Sc4GeAsS2 (space group P2/m, no. 10)
functional: r2SCAN
reflectance (450 nm): 36 %
reflectance (550 nm): 40 %
reflectance (633 nm): 39 %
reflectance (650 nm): 39 %

Ga4CaBa (space group Imm2, no. 44)
functional: r2SCAN
permittivity at 633 nm (ε1): 10
permittivity at 633 nm (ε2): 32

ZrScY2P4 (space group P2/m, no. 10)
functional: r2SCAN
resistivity times mean free path along worst axis: 23.9 ×10⁻¹⁶ Ω m²

NpCu2K2S4 (space group C2/m, no. 12)
functional: r2SCAN
quadrupole coupling size (Cu): 7.55 MHz
highest NQR line (Cu): 4.10 MHz

GaTeI7 (space group Pc, no. 7)
functional: r²SCAN+rVV10
formation energy: -0.31 eV per atom

In3Mg3Y2 (space group Pmmm, no. 47)
functional: r2SCAN
mean Bader basin volume (Y): 18.8 Å³
mean Bader basin volume (Mg): 13.4 Å³
mean Bader basin volume (In): 38.4 Å³

Ti(PO4)F (space group C2/c)
functional: r2SCAN
mean Bader basin volume (Ti): 6.7 Å³
mean Bader basin volume (P): 2.7 Å³
mean Bader basin volume (O): 15.2 Å³
mean Bader basin volume (F): 13.6 Å³

C22H8F8I4 (space group P-1, no. 2)
functional: r²SCAN+rVV10
electrons per atom (filled shells, C 2p): 2.6
band centre from the valence band top (filled shells, C 2p): -5.23 eV
electrons per atom (filled shells, H 1s): 0.7
band centre from the valence band top (filled shells, H 1s): -5.69 eV
electrons per atom (filled shells, I 5p): 4.8
band centre from the valence band top (filled shells, I 5p): -1.93 eV

Ni12Ho2As7 (space group P-6, no. 174)
functional: r2SCAN
formation energy: -0.56 eV per atom

V3Se4S2 (space group P-6m2, no. 187)
functional: r²SCAN+rVV10
electrons per atom (filled shells, V 3d): 3.8
band centre from the Fermi level (filled shells, V 3d): -2.26 eV
electrons per atom (filled shells, Se 4p): 4.3
band centre from the Fermi level (filled shells, Se 4p): -2.88 eV
electrons per atom (filled shells, S 3p): 4.4
band centre from the Fermi level (filled shells, S 3p): -3.37 eV

Mo2Ti4Si3C3 (space group C2/c, no. 15)
functional: r2SCAN
states at the Fermi level: 0.47 per eV per atom

Sn4Pt2Cr (space group R-3m, no. 166)
functional: r2SCAN
mean Bader charge (Cr): 0.70 e
mean Bader charge (Pt): -1.35 e
mean Bader charge (Sn): 0.50 e

B2 plutonium arsenide
functional: r2SCAN
nearest neighbours (Pu–As): 3.10 Å

Ag2Mg4Y (space group Cmmm, no. 65)
functional: r2SCAN
width of hyperbolic range: 0.00 eV
mean interband ε2 from 800 to 2500 nm: 27

C16H38I2N4O2 (space group P-1, no. 2)
functional: r²SCAN+rVV10
shear modulus: 6.4 GPa
Young's modulus: 16.5 GPa
Poisson ratio: 0.29
density: 1.77 g/cm³
hydrostatic bulk modulus: 13.2 GPa
universal anisotropy index: 0.99

SnBaS3 (space group Pnma, no. 62)
functional: r²SCAN+rVV10 shifted to the HSE06 gap
calculated onset above band gap: 0.40 eV
onset of direct absorption at 10 per μm: 2.98 eV
direct absorption at 589 nm: 1.1 per μm
efficiency of an ideal solar cell 0.5 μm thick by direct absorption: 17.3 %

ThCr2Si2-type Rh2BaAs2
functional: r2SCAN
reflectance (450 nm): 38 %
reflectance (550 nm): 39 %
reflectance (633 nm): 40 %
reflectance (650 nm): 41 %

ZrCdI6 (space group P-31m, no. 162)
functional: r²SCAN+rVV10
mean Bader charge (Cd): 0.87 e
mean Bader charge (Zr): 2.03 e
mean Bader charge (I): -0.48 e

ZnMn2 (space group I4/mmm, no. 139)
functional: r2SCAN
shear modulus: 50.0 GPa
Young's modulus: 125 GPa
Poisson ratio: 0.25
density: 6.80 g/cm³
hydrostatic bulk modulus: 80.1 GPa
universal anisotropy index: 5.3

Sn2PuF8 (space group C2/m, no. 12)
functional: HSE06
calculated least direct gap: 2.04 eV

SnAg2LaGe (space group I4mm, no. 107)
functional: r2SCAN
permittivity at 633 nm (ε1): 4.0
permittivity at 633 nm (ε2): 16

CaIr2O6 (space group P-31m)
functional: HSE06
sizes of the largest moments within atomic spheres (Ir): 0.82 μB
sizes of the largest moments within atomic spheres (O): 0.26 μB

ScCu2Sb2O4Se2 (space group I4/mmm, no. 139)
functional: r²SCAN+rVV10
electrons per atom (filled shells, Sb 5p): 1.5
band centre from the Fermi level (filled shells, Sb 5p): -5.43 eV
electrons per atom (filled shells, O 2p): 5.0
band centre from the Fermi level (filled shells, O 2p): -5.07 eV
electrons per atom (filled shells, Se 4p): 4.8
band centre from the Fermi level (filled shells, Se 4p): -3.52 eV

ZrSc4P5 (space group Immm, no. 71)
functional: r2SCAN
reflectance (450 nm): 40 %
reflectance (550 nm): 41 %
reflectance (633 nm): 39 %
reflectance (650 nm): 39 %

silver selenide (space group Cmcm, no. 63)
functional: HSE06
calculated band gap: 1.38 eV
experiment: Ag2Se (P212121): band gap 0.2 eV (polycrystal)

Hg2GeSiP4 (space group I-4, no. 82)
functional: r2SCAN
bulk over shear modulus: 1.86
longitudinal sound speed: 4.79 km/s
transverse sound speed: 2.68 km/s
mean sound speed: 2.98 km/s
Debye temperature: 318 K
minimum lattice thermal conductivity: 0.72 W/(m K)

NpCa6O8 (space group Fm-3m, no. 225), Mössbauer signal from 237Np nuclei
functional: r2SCAN
isomer shift against NpAl2 (Np): -13 mm/s
quadrupole coupling (Np): 0.00 mm/s

Hf3Ni3As4 (space group I-43d)
functional: r2SCAN
electron density of states mass: 1.0 m_e
effective density of conduction states at 300 K: 2.5e+19 per cm³
distance to the next conduction band: 0.00 eV
hole mass: 2.4 m_e
hole density of states mass: 11 m_e
effective density of valence states at 300 K: 8.6e+20 per cm³

Zn2Cu2Ba3As4 (space group P-3m1, no. 164)
functional: r²SCAN+rVV10
plasma frequency: 0.35 eV
rms Fermi velocity: 2.39 ×10⁵ m/s
lowest plasma frequency: 0.15 eV
highest plasma frequency: 0.42 eV
resistivity times mean free path along best axis: 801 ×10⁻¹⁶ Ω m²

Hf3CP2 (space group P-3m1, no. 164)
functional: r2SCAN
mean Bader basin volume (Hf): 12.5 Å³
mean Bader basin volume (C): 15.3 Å³
mean Bader basin volume (P): 21.6 Å³

HfNbAl (space group Imma)
functional: r2SCAN
interband ε2 (3 eV): 14
interband ε2 (5 eV): 7.1

GaCu6Y2 (space group P-3m1, no. 164)
functional: r2SCAN
nearest neighbours (Cu–Cu): 2.45 Å
nearest neighbours (Cu–Ga): 2.55 Å
nearest neighbours (Y–Cu): 2.89 Å